First-principles data

[r²SCAN+U] α-FeSO4 in Cmcm, No. 63, at 600 K: percentage ratio of third-order to harmonic forces under classical thermal sampling = 18, percentage contribution of four-phonon processes to the scattering of heat-carrying phonons = 19, off-diagonal contribution to lattice thermal conductivity in percent = 16
[DFT (r2SCAN)] B3 BeTe (remark: without LO-TO splitting): top zone-centre optical mode = 455 cm⁻¹; vs experimental value: BeTe (F-43m): highest zone-centre phonon 461 cm⁻¹ (film, Raman scattering)
[HSE06 + spin-orbit coupling] NbPtGa in F-43m, No. 216: electrical conductivity per relaxation time σ/τ of the undoped material at 600 K = 0.0010 ×10¹⁸ per Ω m s, electrical conductivity per relaxation time σ/τ of the undoped material at 900 K = 0.040 ×10¹⁸ per Ω m s
[DFT (r2SCAN)] SrIrTeO6 in P312, No. 149: ΔH_f = -1.60 eV per atom